DFT results

Mn3TeO6 (R3) / r2SCAN+U / volume 11.7 Å³ per atom; vs experiment: Mn3TeO6 (R-3): volume = 12.11 Å³/atom (293 K, diffraction)
Si3BC3S (P-3m1) / r2SCAN+rVV10 / volume 11.3 Å³ per atom
GaSe (Iba2) / vdW-DF-cx / volume 22.4 Å³ per atom; vs experiment: GaSe (P63/mmc): volume = 24.24 Å³/atom (diffraction)
GeSi2O2 (C2) / DFT (r2SCAN) / volume 17.2 Å³ per atom
MnRhBi3 (Cmmm) / r2SCAN+rVV10 / volume 25.0 Å³ per atom
RbV2F6 (Imma) / DFT (r2SCAN) / volume 15.6 Å³ per atom
SrRu3O9 (P-3m1) / DFT (r2SCAN) / volume 14.2 Å³ per atom
Cr2ZnN (P6_3/mmc) / DFT (PBEsol) / volume 10.6 Å³ per atom
CdAl2GeAs4 (I-42m) / r2SCAN+rVV10 / volume 23.7 Å³ per atom
Ra4Bi2O9 (P-1) / DFT (r2SCAN) / volume 18.7 Å³ per atom
Ba3Sr6La6Al6Re4O35 (Immm) / DFT (r2SCAN) / volume 12.8 Å³ per atom
Mg3ScAlN4 (P2_1/c) / DFT (r2SCAN) / volume 11.7 Å³ per atom
LaCu3O6 (P2_1/m) / DFT (r2SCAN) / volume 12.1 Å³ per atom
NiSn (P6_3/mmc) / DFT (r2SCAN) / volume 17.0 Å³ per atom; vs experiment: volume = 18.18 Å³/atom (diffraction)
VCrCo2Si2 (P-62m) / DFT (r2SCAN) / volume 12.0 Å³ per atom
PdHf2O6 (Pca2_1) / DFT (r2SCAN) / volume 11.2 Å³ per atom
RhAs4 (C2/c) / r2SCAN+rVV10 / volume 19.9 Å³ per atom
Fe3GaO4F4 (P1) / r2SCAN+U / volume 10.8 Å³ per atom
Ti3Ni2Al (Fd-3m) / DFT (r2SCAN) / volume 14.3 Å³ per atom
Au2Hf2O5 (C2) / DFT (r2SCAN) / volume 14.0 Å³ per atom
SrGaO (C2/m) / DFT (r2SCAN) / volume 19.9 Å³ per atom
Y3TiO6 (Cmmm) / r2SCAN+U / volume 17.1 Å³ per atom
Mn3NiSi4 (R3) / DFT (r2SCAN) / volume 11.4 Å³ per atom
MnIr (P4/mmm) / DFT (PBEsol) / volume 12.8 Å³ per atom; vs experiment: volume = 13.53 Å³/atom (diffraction)